Calculated properties

With PBE+D3(BJ), we obtain for 2H-WSe$_2$ (under biaxial strain of +3.6% in the (0001) plane) a lattice parameter along the a axis of 3.399 Å, a unit cell dimension c of 12.62 Å, a mass density of 8.990 g cm⁻³, a mean nearest-neighbour distance of 2.560 Å, a minimum first-shell distance around Se of 2.560 Å and a longest Se–neighbour distance in the first coordination sphere of 2.560 Å. When unstrained WSe2 (2H, P63/mmc) is measured, a = 3.286 Å. When unstrained WSe2 (P63/mmc) is measured, the density is 9.2 g/cm³.

With DFT (PBEsol), we obtain for ScGaSi2O7 [C2] (at 10 GPa) a lattice parameter along the a axis of 6.252 Å, a length of lattice vector b of 8.080 Å, a unit cell dimension c of 4.569 Å, a mass density of 4.148 g cm⁻³, a mean nearest-neighbour distance of 1.688 Å and a minimum first-shell distance around Ga of 1.932 Å.

Calculations on ZnHgSe$_2$ [P$\bar{4}$m2] with DFT-LDA yield a lattice parameter along the a axis of 4.099 Å, a unit cell dimension c of 5.892 Å, a mass density of 7.112 g cm⁻³ and a mean nearest-neighbour distance of 2.480 Å.

With DFT (PBEsol), we obtain for Sc$_2$InAl$_2$N$_5$ [C2/m] (under biaxial strain of -0.5% in the (010) plane) a lattice parameter along the a axis of 10.06 Å, a length of lattice vector b of 3.108 Å, a unit cell dimension c of 7.567 Å, a mass density of 5.300 g cm⁻³, a mean nearest-neighbour distance of 2.091 Å and a minimum first-shell distance around Sc of 2.116 Å.

With DFT (PBEsol), we obtain for SnSi$_2$O$_6$ [C222] a lattice parameter along the a axis of 5.217 Å, a length of lattice vector b of 9.551 Å, a unit cell dimension c of 5.875 Å, a mass density of 3.073 g cm⁻³ and a mean nearest-neighbour distance of 1.654 Å.

Calculations on Sc$_2$InAlN$_4$ [P4/mmm] with DFT (PBEsol) yield a lattice parameter along the a axis of 3.144 Å, a unit cell dimension c of 8.895 Å, a mass density of 5.435 g cm⁻³, a mean nearest-neighbour distance of 2.104 Å, a minimum first-shell distance around In of 2.223 Å and a longest In–neighbour distance in the first coordination sphere of 2.420 Å.

Calculations on rutile (TiO$_2$) (under biaxial strain of -1.5% in the (001) plane) with DFT (PBEsol) yield a lattice parameter along the a axis of 4.522 Å, a unit cell dimension c of 2.970 Å, a mass density of 4.367 g cm⁻³, a mean nearest-neighbour distance of 1.943 Å, a minimum first-shell distance around Ti of 1.943 Å and a longest Ti–neighbour distance in the first coordination sphere of 1.944 Å. Measurements on unstrained TiO2 (rutile, P42/mnm) find a = 4.593, c = 2.961 Å and a density of 4.2 g/cm³ (293 K).

With DFT (PBEsol), we obtain for SnSi$_5$C$_6$ [P3m1] a lattice parameter along the a axis of 3.162 Å, a unit cell dimension c of 15.60 Å, a mass density of 4.071 g cm⁻³ and a mean nearest-neighbour distance of 1.901 Å.

With DFT (PBE), we obtain for Mo$_5$Ag [P2/m] (-1% uniaxial strain parallel to [001]) a lattice parameter along the a axis of 2.707 Å, a length of lattice vector b of 4.519 Å, a unit cell dimension c of 7.879 Å, a mass density of 10.13 g cm⁻³, a mean nearest-neighbour distance of 2.683 Å and a minimum first-shell distance around Ag of 2.707 Å.

Calculations on Ti$_2$TaAl$_3$ [Pmmm] with DFT (PBEsol) yield a lattice parameter along the a axis of 2.810 Å, a length of lattice vector b of 4.056 Å, a unit cell dimension c of 8.397 Å, a mass density of 6.204 g cm⁻³, a mean nearest-neighbour distance of 2.790 Å and a minimum first-shell distance around Ta of 2.790 Å.

Calculations on AgCu$_4$Al$_5$ [C2/m] (+2.4% uniaxial strain parallel to [010]) with r2SCAN meta-GGA yield a lattice parameter along the a axis of 12.23 Å, a length of lattice vector b of 4.159 Å, a unit cell dimension c of 6.980 Å, a mass density of 5.653 g cm⁻³, a mean nearest-neighbour distance of 2.478 Å and a minimum first-shell distance around Ag of 2.637 Å.

Calculations on stannite Cu$_2$CdSnSe$_4$ [I$\bar{4}$2m] with r2SCAN meta-GGA yield a lattice parameter along the a axis of 5.856 Å, a unit cell dimension c of 11.47 Å, a mass density of 5.691 g cm⁻³, a mean nearest-neighbour distance of 2.473 Å, a minimum first-shell distance around Se of 2.422 Å and a longest Se–neighbour distance in the first coordination sphere of 2.664 Å. Experimentally, it has a = 5.831, c = 11.394 Å (stannite, 300 K) and a density of 5.77 g/cm³ (stannite, 298 K).

With r2SCAN meta-GGA, we obtain for In8SeSTe6 [Cmm2, No. 35] (under an applied pressure of 1 GPa) a lattice parameter along the a axis of 7.048 Å, a length of lattice vector b of 11.84 Å, a unit cell dimension c of 11.81 Å, a mass density of 6.049 g cm⁻³, a mean nearest-neighbour distance of 2.893 Å and a minimum first-shell distance around Te of 2.815 Å.

Calculations on W$_3$Co$_{20}$B$_6$ [Fm$\bar{3}$m] with DFT (PBE) yield a lattice parameter along the a axis of 10.48 Å.

With DFT (PBEsol), we obtain for In$_2$AlP$_2$As [P3m1] a lattice parameter along the a axis of 4.103 Å, a unit cell dimension c of 10.09 Å, a mass density of 4.441 g cm⁻³ and a mean nearest-neighbour distance of 2.490 Å.

With DFT (PBEsol), we obtain for Ge$_3$Si$_3$N$_8$ [C2] (under biaxial strain of -3% in the (100) plane) a lattice parameter along the a axis of 9.392 Å, a length of lattice vector b of 6.439 Å, a unit cell dimension c of 6.379 Å, a mass density of 4.839 g cm⁻³, a mean nearest-neighbour distance of 1.750 Å and a minimum first-shell distance around Si of 1.719 Å.

Calculations on RbNbF3 [Pm-3m] (at 12 GPa) with DFT (PBE) yield a lattice parameter along the a axis of 4.177 Å, a mass density of 5.364 g cm⁻³ and a mean nearest-neighbour distance of 2.261 Å.

Calculations on Ga$_3$AlP$_2$As$_2$ [Pmm2] (-1% uniaxial strain parallel to [001]) with DFT (PBE) yield a lattice parameter along the a axis of 3.990 Å, a length of lattice vector b of 3.991 Å, a unit cell dimension c of 11.12 Å, a mass density of 4.201 g cm⁻³, a mean nearest-neighbour distance of 2.416 Å and a minimum first-shell distance around Al of 2.396 Å.

Calculations on Li$_3$ZnSn [R3m] (+3.6% uniaxial strain parallel to [0001]) with DFT (PBE) yield a lattice parameter along the a axis of 4.550 Å, a unit cell dimension c of 14.71 Å, a mass density of 3.869 g cm⁻³, a mean nearest-neighbour distance of 2.771 Å, a minimum first-shell distance around Zn of 2.740 Å and a longest Zn–neighbour distance in the first coordination sphere of 3.332 Å.

With DFT (PBE), we obtain for Mg$_3$B$_5$C [Amm2] (under biaxial strain of -2.4% in the (010) plane) a lattice parameter along the a axis of 3.431 Å, a length of lattice vector b of 3.022 Å, a unit cell dimension c of 15.31 Å, a mass density of 2.907 g cm⁻³, a mean nearest-neighbour distance of 1.930 Å and a minimum first-shell distance around B of 1.627 Å.

With DFT (PBE), we obtain for InAlSb$_2$ [R3m] (-1% uniaxial strain parallel to [0001]) a lattice parameter along the a axis of 4.551 Å, a unit cell dimension c of 22.04 Å, a mass density of 4.856 g cm⁻³, a mean nearest-neighbour distance of 2.729 Å, a minimum first-shell distance around Sb of 2.675 Å and a longest Sb–neighbour distance in the first coordination sphere of 2.852 Å.

With DFT (PBEsol), we obtain for GdCo$_3$B$_2$ [P6/mmm] a lattice parameter along the a axis of 4.973 Å, a unit cell dimension c of 2.966 Å, a mass density of 9.298 g cm⁻³ and a mean nearest-neighbour distance of 2.198 Å. Experimentally, GdCo3B2 (P6/mmm) has a = 5.059, c = 3.019 Å (diffraction).

Calculations on Mo$_3$InSe$_3$ [P6$_3$/m] with DFT (PBE) yield a lattice parameter along the a axis of 9.080 Å, a unit cell dimension c of 4.514 Å, a mass density of 6.590 g cm⁻³, a mean nearest-neighbour distance of 2.740 Å, a minimum first-shell distance around Se of 2.623 Å and a longest Se–neighbour distance in the first coordination sphere of 2.711 Å. Measurements on it find a = 8.835, c = 4.492 Å (Tl2Mo6Se6 type, single crystal, X-ray diffraction).

With DFT (PBE), we obtain for GaAlP$_2$ [P3m1] (+1.6% uniaxial strain parallel to [0001]) a lattice parameter along the a axis of 3.872 Å, a unit cell dimension c of 6.484 Å, a mass density of 3.130 g cm⁻³, a mean nearest-neighbour distance of 2.384 Å, a minimum first-shell distance around P of 2.381 Å and a longest P–neighbour distance in the first coordination sphere of 2.415 Å.

Calculations on In5AlN4P2 [Cm] (+3.6% uniaxial strain along [100]) with DFT (PBE) yield a lattice parameter along the a axis of 14.29 Å, a length of lattice vector b of 3.641 Å, a unit cell dimension c of 8.748 Å, a mass density of 5.468 g cm⁻³, a mean nearest-neighbour distance of 2.179 Å and a minimum first-shell distance around Al of 1.894 Å.

Calculations on NaTa$_3$O$_8$ [Pmmn] (-1.2% uniaxial strain parallel to [010]) with DFT (PBEsol) yield a lattice parameter along the a axis of 3.804 Å, a length of lattice vector b of 8.659 Å, a unit cell dimension c of 10.36 Å, a mass density of 6.752 g cm⁻³, a mean nearest-neighbour distance of 1.904 Å and a minimum first-shell distance around Ta of 1.771 Å.

Calculations on ZrMoN$_2$ [P$\bar{6}$m2] (under biaxial strain of +0.75% in the (0001) plane) with DFT (PBEsol) yield a lattice parameter along the a axis of 2.958 Å, a unit cell dimension c of 5.786 Å, a mass density of 8.147 g cm⁻³, a mean nearest-neighbour distance of 2.197 Å, a minimum first-shell distance around Mo of 2.154 Å and a longest Mo–neighbour distance in the first coordination sphere of 2.154 Å.

Calculations on Fe3Co5 [Pmm2] (+1.5% uniaxial strain along [001]) with DFT (PBE) yield a lattice parameter along the a axis of 2.802 Å, a length of lattice vector b of 4.014 Å, a unit cell dimension c of 8.154 Å, a mass density of 8.368 g cm⁻³, a mean nearest-neighbour distance of 2.435 Å and a minimum first-shell distance around Fe of 2.418 Å.

Calculations on La$_2$YAl$_3$O$_9$ [Cmmm] (under biaxial strain of +1.6% in the (001) plane) with DFT (PBE) yield a lattice parameter along the a axis of 5.441 Å, a length of lattice vector b of 16.31 Å, a unit cell dimension c of 3.741 Å, a mass density of 5.920 g cm⁻³, a mean nearest-neighbour distance of 2.053 Å and a minimum first-shell distance around Al of 1.871 Å.

With DFT (PBE), we obtain for GaAl3O6 [R3] a lattice parameter along the a axis of 4.867 Å, a unit cell dimension c of 13.23 Å, a mass density of 4.526 g cm⁻³ and a mean nearest-neighbour distance of 1.886 Å.

With DFT (PBE), we obtain for MgCdZn$_2$O$_4$ [Pm] (under biaxial strain of +3% in the (100) plane) a lattice parameter along the a axis of 4.504 Å, a length of lattice vector b of 3.445 Å, a unit cell dimension c of 6.949 Å, a mass density of 5.106 g cm⁻³, a mean nearest-neighbour distance of 2.034 Å and a minimum first-shell distance around Zn of 2.004 Å.

Calculations on Cs4As3Cl3 [Cm] (-2% biaxial strain in the (001) plane) with r2SCAN meta-GGA yield a lattice parameter along the a axis of 10.13 Å, a length of lattice vector b of 8.841 Å, a unit cell dimension c of 9.614 Å, a mass density of 3.476 g cm⁻³, a mean nearest-neighbour distance of 3.068 Å and a minimum first-shell distance around Cl of 3.344 Å.